Simulation summary

Au1 Cr1 Te2 (space group P-3m1), under biaxial strain of +1% in the (11-20) plane / PET-OMat-S (machine-learned potential) / volume per atom 23.9 Å^3/atom
delafossite AuAlO2 (space group R-3m) / PBEsol / computed minimum direct band gap 1.811 eV
ruthenium tetraoxide (space group C2/c), under biaxial strain of +0.75% in the (100) plane / HSEsol / computed band-gap energy 3.50 eV
Ge1 O7 Si1 Y2 (space group Cm) / PBE / lattice parameter a 6.985 Å / unit-cell parameter b 9.153 Å / c-axis lattice parameter 4.894 Å / density 4.242 g cm⁻³ / mean NN distance 1.795 Å / conventional-cell β 102.2 degrees
tellurium (space group C2/m) / revTPSS / volume per atom 31.8 Å^3/atom; vs observed: Te (P3121): volume 34.00 Å³/atom (diffraction)
cubic SrF2 (space group Fm-3m), +2.4% biaxial strain in the (110) plane, other dimensions held / HSE06@PBE / computed band-gap energy 8.82 eV
magnesium tin nitride (space group P3m1), at the lattice parameters of MgGeN2 / r2SCAN / lowest q = 0 optical phonon frequency ν_opt (minus sign if imaginary) 94.70 1/cm
ordered Na1.5Li1.5P (space group P3m1) / PET-MAD-S 1.6 (machine-learned potential) (remark: without LO-TO splitting) / top zone-centre optical mode 361 1/cm
Mo1 N4 W2 Zr1 (space group P3m1), +2% strain applied along the [11-20] axis / PBEsol / electronic density of states near the Fermi level (within about 0.2 eV) 0.373 states/eV per atom / strain energy 5.906 meV/atom / σ (uniaxial, tension positive) 8.923 GPa
Ge1 Pt1 Zr1 (space group F-43m) / HSEsol / computed band-gap energy 1.54 eV
Nb1 S4 W1, nanosheet, under an in-plane biaxial strain of +1% / PBE / E_vac − E_F 5.93 eV
Ge2ZrNbO6 (space group Amm2) / PBE / volume per atom 14.1 Å^3/atom